Calculated properties

Ga2AsSb (P3m1), (11-20) surface, 8.4 Å film; HSEsol; calculated smallest direct gap 1.670 eV; vs expt.: bulk GaAs0.5Sb0.5 (alloy, F-43m): band gap = 0.81 eV
K<sub>2</sub>PtH<sub>4</sub> (I4/mmm), (100) facet, 5.7 Å thin film; PBEsol; ionization energy 4.8 eV
ordered In<sub>0.6</sub>Al<sub>0.4</sub>P (Cm), germanium dopant on a phosphorus site (site 4 of 5), 1-in-15 replacement; PBE; lattice constant a 7.065 Å; lattice constant b 4.082 Å; lattice constant c 17.01 Å; mean distance from the doped site to its 4 nearest neighbours 2.555 Å; change in volume per atom 0.863 %
IrSn<sub>4</sub> (Ccce), (001) facet, 9.5 Å thin film; rev-vdW-DF2; calculated band gap 0.0 eV; vs expt.: bulk IrSn4 (I41/acd): band gap = 0 eV (a metal, no gap)
2H-SiC (P63mc), under +1.5% of biaxial strain in the (0001) plane; HSE06; calculated widest gap near the Fermi level 3.347 eV; calculated gap between filled and empty levels 3.347 eV; vs expt.: unstrained SiC (2H, P63mc): band gap = 3.2 eV
NbNi<sub>3</sub> (Pmmn), (100) facet, 6.3 Å thin film; r²SCAN; mean distance to the nearest neighbour 2.487 Å; distance between the film's outermost nuclei 4.170 Å; shortest distance between two atoms 2.420 Å
ZnHgSTe (Pmm2), arsenic dopant on a tellurium site, 1-in-8 replacement; MACE-MPA-0+D3(BJ) (machine-learned potential); substitution energy 0.5 eV
MgCdZnO<sub>3</sub> (P3m1); MACE-MPA-0 (machine-learned potential); volume 11 Å³/atom
half-Heusler MgCuSb, mercury dopant on a copper site, 1-in-8 replacement; PBEsol; lattice constant a 6.247 Å; mean distance from the doped site to its 8 nearest neighbours 2.838 Å; change in volume per atom 4.000 %
Li2PtF6 (P42/mnm), (001) surface, 9.2 Å film; rSCAN; ionization energy 7.5 eV
zinc-blende SiGe (F-43m); PBEsol; volume 21 Å³/atom
Tl<sub>2</sub>InGaSe<sub>4</sub> (I-42m); PBE; density 6.563 g/cm³; mean distance to the nearest neighbour 2.722 Å; lattice constant a 8.248 Å; lattice constant c 6.764 Å; mean distance from In to its 4 nearest neighbours 2.645 Å; mean distance from Ga to its 4 nearest neighbours 2.474 Å